{"formula": "ordered CoGa₀.₅Al₀.₅", "sg": "P4/mmm", "case": "+3% uniaxial strain along [110]", "xc": "GGA-PBEsol", "remark": "without LO-TO splitting", "ω_max(Γ) [cm^-1]": 364}
{"formula": "Li2Mg2CS", "sg": "P4mm", "xc": "GGA-PBEsol", "remark": "without LO-TO splitting", "ω_max(Γ) [cm^-1]": 513}
{"formula": "PbCdTi₂", "sg": "Pmmm", "xc": "GGA-PBE", "remark": "without LO-TO splitting", "ω_max(Γ) [cm^-1]": 215}
{"formula": "Ca3Ti2SnO9", "sg": "Amm2", "xc": "MACE-MPA-0 (machine-learned potential)", "remark": "without LO-TO splitting", "ω_max(Γ) [cm^-1]": 836}
{"formula": "Sc2GaN3", "sg": "Immm", "xc": "GGA-PBE", "remark": "without LO-TO splitting", "ω_max(Γ) [cm^-1]": 578}
{"formula": "Cs2SnCl3I3", "sg": "R3m", "xc": "SevenNet-l3i5+D3(BJ) (machine-learned potential)", "remark": "without LO-TO splitting", "ω_max(Γ) [cm^-1]": 269}
{"formula": "Ga₆CrLaLu", "sg": "F-43m", "xc": "PET-OMat-S (machine-learned potential)", "remark": "without LO-TO splitting", "ω_max(Γ) [cm^-1]": 251}
{"formula": "ordered CdS₀.₂₅Se₀.₅Te₀.₂₅", "sg": "P3m1", "case": "+1% biaxial strain in the (0001) plane", "xc": "PET-OMAD-S (machine-learned potential)", "remark": "without LO-TO splitting", "ω_max(Γ) [cm^-1]": 264}
{"formula": "NiTiZr₂Si₄", "sg": "Pm", "xc": "PET-OMat-S (machine-learned potential)", "remark": "without LO-TO splitting", "ω_max(Γ) [cm^-1]": 414}
{"formula": "CoRu₂Ta", "sg": "P4/mmm", "xc": "MACE-MPA-0 (machine-learned potential)", "remark": "without LO-TO splitting", "ω_max(Γ) [cm^-1]": 180}
{"formula": "ordered Cd₀.₅Zn₀.₅Cl₂", "sg": "P2/m", "xc": "PBE+D3(BJ)", "remark": "without LO-TO splitting", "ω_max(Γ) [cm^-1]": 247}
{"formula": "TlLuSe₂", "sg": "R-3m", "xc": "GGA-PBEsol", "remark": "without LO-TO splitting", "ω_max(Γ) [cm^-1]": 165}
{"formula": "V₄CN₃", "sg": "Cmmm", "xc": "MACE-MPA-0 (machine-learned potential)", "remark": "without LO-TO splitting", "ω_max(Γ) [cm^-1]": 579}
{"formula": "ordered AlP₀.₅As₀.₅", "sg": "R3m", "case": "+1.5% uniaxial strain along [0001]", "xc": "GGA-PBEsol", "remark": "without LO-TO splitting", "ω_max(Γ) [cm^-1]": 409}
{"formula": "Al₂NP", "sg": "P3m1", "xc": "GGA-PBE", "remark": "without LO-TO splitting", "ω_max(Γ) [cm^-1]": 632}
{"formula": "SnGeO4", "sg": "Cmmm", "xc": "PET-MAD-S 1.6 (machine-learned potential)", "remark": "without LO-TO splitting", "ω_max(Γ) [cm^-1]": 801}
{"formula": "Sb₂Te₃ (antimony(III) telluride)", "case": "2D sheet, +1.6% uniaxial strain along a shortest lattice vector, other dimensions held", "xc": "PET-OMat-S (machine-learned potential)", "remark": "without LO-TO splitting", "ω_max(Γ) [cm^-1]": 164}
{"formula": "Al₂CuLi", "sg": "P-3m1", "xc": "GGA-PBEsol", "remark": "without LO-TO splitting", "ω_max(Γ) [cm^-1]": 423}
{"formula": "Fe₂AsCl", "sg": "P-6m2", "xc": "PET-OMat-S (machine-learned potential)", "remark": "without LO-TO splitting", "ω_max(Γ) [cm^-1]": 248}
{"formula": "FePt2Pd", "sg": "P4/mmm", "case": "on the lattice of FePt2Ni", "xc": "GGA-PBEsol", "remark": "without LO-TO splitting", "ω_max(Γ) [cm^-1]": 270}
{"formula": "ordered TaAs₀.₅P₀.₅", "sg": "Imm2", "case": "+3% uniaxial strain along [010]", "xc": "GGA-PBE", "remark": "without LO-TO splitting", "ω_max(Γ) [cm^-1]": 376}
{"formula": "TiSiC2", "sg": "P63mc", "xc": "PET-OMat-S (machine-learned potential)", "remark": "without LO-TO splitting", "ω_max(Γ) [cm^-1]": 780}
{"formula": "Cd2InGa3O8", "sg": "R-3m", "xc": "GGA-PBEsol", "remark": "without LO-TO splitting", "ω_max(Γ) [cm^-1]": 656}
{"formula": "Mg2ZrTiS6", "sg": "R3", "xc": "PET-OMAD-S (machine-learned potential)", "remark": "without LO-TO splitting", "ω_max(Γ) [cm^-1]": 351}
{"formula": "ZrSe₂ (zirconium diselenide)", "sg": "P-3m1", "case": "-3% uniaxial strain along [11-20]", "xc": "DFT-LDA", "remark": "without LO-TO splitting", "ω_max(Γ) [cm^-1]": 257}
{"formula": "ScSbSe₂Te", "sg": "R3m", "xc": "PBE+D3(BJ)", "remark": "without LO-TO splitting", "ω_max(Γ) [cm^-1]": 255}
{"formula": "Ba2InNbO6", "sg": "P4/mmm", "xc": "SevenNet-l3i5 (machine-learned potential)", "remark": "without LO-TO splitting", "ω_max(Γ) [cm^-1]": 712}
{"formula": "HfZr3O8", "sg": "Pmm2", "case": "-1.6% biaxial strain in the (100) plane", "xc": "PET-MAD-S 1.6+D3(BJ) (machine-learned potential)", "remark": "without LO-TO splitting", "ω_max(Γ) [cm^-1]": 711}
{"formula": "Ni₃Pt₃CoMn", "sg": "Pmm2", "xc": "PET-OMat-S (machine-learned potential)", "remark": "without LO-TO splitting", "ω_max(Γ) [cm^-1]": 245}
{"formula": "rock-salt GaN", "sg": "Fm-3m", "xc": "SevenNet-l3i5 (machine-learned potential)", "remark": "without LO-TO splitting", "ω_max(Γ) [cm^-1]": 114, "experiment": "GaN (F-43m): highest zone-centre phonon 552 cm⁻¹"}
{"formula": "As₂Pd", "sg": "I4/mmm", "xc": "vdW-DF-C09", "remark": "without LO-TO splitting", "ω_max(Γ) [cm^-1]": 160}
{"formula": "MnPdPtCo", "sg": "P4mm", "xc": "MACE-MPA-0 (machine-learned potential)", "remark": "doubtful: it relaxed to a cell whose proportions differ from the given one's by over 8%; without LO-TO splitting", "ω_max(Γ) [cm^-1]": 210}